First-principles data

Br1 I1 O8 Rb2 (space group I4̄m2) by HSEsol → calculated min. direct gap 4.618 eV
Al2 Li2 Se1 Te3 (space group C2) by DFT-HSE06 → calculated min. direct gap 3.168 eV
C₈H₁₀P₂ (space group P2₁/c), 2 GPa by DFT (LDA) → calculated min. direct gap 3.085 eV
Bi2 Ca2 Cs1 Rb1 (space group P4mm) by GW (G₀W₀@HSE06) → calculated min. direct gap 2.194 eV
LiZnCdGaSe4 (space group I-4) by DFT-HSE06 → calculated min. direct gap 2.521 eV, hole effective mass mh* harmonically averaged over directions 0.384 m₀
Cd3 S2 Se4 Zn3 (space group Cm) by DFT-HSE06 → calculated min. direct gap 2.043 eV
CsY2TlTe4 (space group P-6m2), +2.4% biaxial strain in the (0001) plane, other dimensions held by AM05 → calculated min. direct gap 1.914 eV
In5Ga3Se7S (space group P3m1), +0.8% biaxial strain in the (0001) plane by HSE06+D3 → calculated min. direct gap 1.181 eV, energy relative to the unstrained structure 0.839 meV per atom, avg. in-plane stress (+ = tension) 0.698 GPa
As2 Ca1 Ge1 (space group I4̄2d) by DFT-r2SCAN → calculated min. direct gap 1.283 eV
Ga1 N4 Sc3 (space group C2/m) by DFT-PBEsol → calculated min. direct gap 1.235 eV
Sr4TiGeO8 (space group Cmmm), on the lattice of Sr4SiGeO8 by LAK → calculated min. direct gap 3.797 eV
SrCd2P2 (space group P-3m1) by PBEsol+D3(BJ) → calculated min. direct gap 1.016 eV; vs lab value: band gap = 1.29 eV (a direct gap, at 298 K, by photoluminescence, on a powder)